Calculated properties

Formula; Symmetry; Case; Functional; Remark; Highest phonon wavenumber at q = 0 (without LO–TO splitting) [1/cm]; measured
cubic Cs2AgSbCl6; -; -; PBEsol; without LO-TO splitting; 269; highest zone-centre phonon = 288 cm⁻¹ (powder, Raman)
Ba2As2O7; Imma; -; SevenNet-l3i5 (machine-learned potential); without LO-TO splitting; 734; -
CaLaAg4; Imm2; -; PBEsol; without LO-TO splitting; 175; -
NaLiGa2Te4; I-4; -; r2SCAN; without LO-TO splitting; 250; -
In5N4As; Imm2; -; PBEsol; without LO-TO splitting; 538; -
LaNiSi2; R-3m; -; MACE-MPA-0 (machine-learned potential); without LO-TO splitting; 315; -
Au3Cd2; I4/mmm; -; r2SCAN; without LO-TO splitting; 133; -
Hf5CN4; I4/m; under 6 GPa pressure; PBEsol; without LO-TO splitting; 634; -
LiBC; P-6m2; -; PET-OMAD-S (machine-learned potential); without LO-TO splitting; 1074; LiBC (hexagonal, alternating B-C layers, P63/mmc): highest zone-centre phonon = 1167 cm⁻¹ (single crystal, polarized Raman backscattering)
brookite TiO2; -; +6.75% shear deformation between [100] and [001]; r2SCAN; without LO-TO splitting; 866; unstrained TiO2 (rutile, P42/mnm): highest zone-centre phonon = 826 cm⁻¹ (single crystal, B2g mode)
Mg2SnSiN4; I-42m; under 4 GPa pressure; PBEsol; without LO-TO splitting; 797; -
LaZrCo2Si2; P-3m1; (0001) plane strained biaxially by -2%; PBEsol; without LO-TO splitting; 356; -
CoCuAg8; Cmmm; -; PET-OMat-S (machine-learned potential); "not the ground state; without LO-TO splitting"; 189; -
ordered Al0.25Ga0.75N; Pmm2; -; HSE06; without LO-TO splitting; 739; -
Ti2CSi; P63/mmc; +1% biaxial strain in the (0001) plane; r2SCAN; without LO-TO splitting; 618; -
Al4P3As; R3m; -1.5% biaxial strain in the (0001) plane; PBEsol; without LO-TO splitting; 462; -